Simulation summary

DFT (r2SCAN) gives orthorhombic Pb$_{3}$GeS$_{3}$Se [Pmmm] (lattice fixed to that of SnPb$_{3}$S$_{3}$Se) a calculated smallest valence-to-conduction band gap at the same k-point of 0.372 eV.
DFT (r2SCAN) gives trigonal CaMg$_{5}$P$_{4}$ [P-3m1] a calculated smallest valence-to-conduction band gap at the same k-point of 2.633 eV.
Experimentally, BaSbO3 (breathing-distorted cubic perovskite, Fm-3m) has a smallest direct gap of 2.54 eV (powder, 300 K, diffuse reflectance spectroscopy). hybrid DFT (HSE06) gives BaSbO3 [R-3] a calculated smallest valence-to-conduction band gap at the same k-point of 2.833 eV.
r²SCANh gives hexagonal Zn$_{3}$S$_{2}$Te [P6$_{3}$mc] a calculated smallest valence-to-conduction band gap at the same k-point of 1.314 eV.